CrWPt<sub>8</sub>Pd<sub>2</sub> in Fmmm by MACE-MPA-0 (machine-learned potential) -> Voigt–Reuss–Hill shear modulus 87.89 GPa, VRH Young's modulus 234.9 GPa, maximum zone-centre vibrational frequency of the computational cell 206.6 1/cm, WPt<sub>4</sub>Pd–CrPt<sub>4</sub>Pd mixing energy (Pmmm endmembers as reference) -4.623 meV atom⁻¹, VRH Poisson's ratio 0.336, longitudinal wave velocity of the polycrystalline aggregate 4.428 km/s
RuPd<sub>2</sub>NiGe<sub>2</sub> in P-4m2 by SOGGA -> average volume per atom 14.0 Å^3/atom
ordered MoAs<sub>0.5</sub>P<sub>0.5</sub> in Pmn2<sub>1</sub> by HSE06 -> calculated bandgap energy 0.00 eV
SrPtO3 in P63mc by PBEsol -> ε(0) 13.8
Mg<sub>2</sub>TiAl in P4/mmm by PBEsol -> bulk modulus B 72 GPa
AuBeAs in P63mc by PBEsol -> frequency of the lowest Γ-point optical mode (negative values denote imaginary frequencies) 44.94 1/cm
AgAl<sub>4</sub> in P-6m2 by r²SCAN -> DOS within ~0.2 eV of E<sub>F</sub> 0.363 states/eV per atom
Mn<sub>8</sub>CN in Fm-3m by PBEsol (remark: doubtful) -> frequency of the lowest Γ-point optical mode (negative values denote imaginary frequencies) 82.30 1/cm
LaScO<sub>2</sub>S in P4mm by TPSSh -> calculated bandgap energy 4.11 eV
BaAlGaPo<sub>4</sub> in I222 by r²SCAN -> mean nearest-neighbour (NN) distance of gallium for a coordination number of 4 2.747 Å
LiSbS<sub>2</sub> in Pnma by DSH -> calculated bandgap energy 2.71 eV
BaNbSbO6 in Cm by MACE-MPA-0+D3(BJ) (machine-learned potential) -> Voigt–Reuss–Hill shear modulus 38.52 GPa, VRH Young's modulus 98.99 GPa, maximum zone-centre vibrational frequency of the computational cell 810.0 1/cm, BaNb<sub>2</sub>O<sub>6</sub>–BaSb<sub>2</sub>O<sub>6</sub> mixing energy (C2/m endmembers as reference) 17.39 meV atom⁻¹, VRH Poisson's ratio 0.285, longitudinal wave velocity of the polycrystalline aggregate 5.015 km/s
In2Ga5P7 in I-4m2 by PET-OMAD-S (machine-learned potential) -> formation enthalpy -0.33 eV per atom
Ba<sub>2</sub>Y<sub>2</sub>O<sub>5</sub> in Ima2 by r²SCAN (remark: doubtful) -> m<sub>h</sub>* (harmonic average over directions) 0.921 m_0
Ru<sub>2</sub>PtCuAl<sub>4</sub> in C222 by r²SCAN -> crystallographic density D<sub>x</sub> 8.650 g cm⁻³, mean distance to the closest neighbouring atom 2.570 Å, unit-cell edge length a 5.156 Å, lattice constant b 8.152 Å, c 5.194 Å, mean distance between the ruthenium site and the 14 closest atoms 2.783 Å
Cd2SnSiN4 in I-4 by HISS -> calculated minimum vertical band gap 2.826 eV
Ba4TeO3 in Pm-3m by HSE06 -> m<sub>h</sub>* (harmonic average over directions) 0.453 m_0
WV<sub>2</sub>TaC<sub>4</sub> in R3m by PBEsol+DMFT -> maximum long-time d-shell magnetic moment in the paramagnetic phase 0.143 μB, largest equal-time local magnetic moment of any d shell 1.753 μB, quasiparticle mass renormalization 1.140
Ru<sub>5</sub>Ni in P-6m2, uniaxial strain ε = +2.4% along [1-100] by PET-OMat-S (machine-learned potential) -> frequency of the lowest Γ-point optical mode (negative values denote imaginary frequencies) 82.32 1/cm
RuPdAl2 in Fm-3m by revTPSS -> average volume per atom 13.5 Å^3/atom
Al<sub>3</sub>B<sub>2</sub>P<sub>4</sub>Sb in R3m by N12 -> DOS within ~0.2 eV of E<sub>F</sub> 0.198 states/eV per atom
MnP-type nickel monosilicide, (001) in-plane biaxial strain of +1.5% by PET-OMat-S (machine-learned potential) -> average volume per atom 12.3 Å^3/atom [measured: unstrained NiSi (Pnma): volume 12.15 Å³/atom (diffraction)]
Y<sub>4</sub>ZrTa<sub>3</sub>As<sub>4</sub> in C2/m by PBEsol -> average volume per atom 20.2 Å^3/atom
HfVSi<sub>2</sub>O<sub>7</sub> in C2, at a pressure of 1.5 GPa by WC -> magnetic moment per atom 0.27 Bohr magnetons per atom
wurtzite cadmium selenide, (10-10) in-plane biaxial strain of +1% by PBEsol -> average volume per atom 28.4 Å^3/atom [measured: unstrained CdSe (P63mc): volume 28.05 Å³/atom (diffraction)]
Al<sub>3</sub>PAs<sub>2</sub> in I-4m2, at a pressure of 3 GPa by r²SCAN -> calculated minimum vertical band gap 2.145 eV
NbCu<sub>5</sub> in F-43m, at a pressure of 6 GPa by r²SCAN (remark: without LO-TO splitting) -> highest optical phonon frequency at Γ 414 1/cm
Pt<sub>2</sub>NiAl<sub>3</sub> in R3m, (11-20) in-plane biaxial strain of -0.5% by PBEsol -> average volume per atom 16.3 Å^3/atom
CaScLi<sub>2</sub>Ga<sub>2</sub> in P-3m1 by r²SCAN -> calculated bandgap energy 0.00 eV
ScZr<sub>4</sub> in I4/m by PET-OMat-S (machine-learned potential) -> bulk modulus B 76 GPa
ordered In<sub>0.5</sub>Ga<sub>0.5</sub>P<sub>0.25</sub>Sb<sub>0.75</sub> in Cm, at a pressure of 3 GPa by SevenNet-l3i5 (machine-learned potential) -> frequency of the lowest Γ-point optical mode (negative values denote imaginary frequencies) 37.41 1/cm
V5In in Cmmm by MACE-MPA-0 (machine-learned potential) -> average volume per atom 14.8 Å^3/atom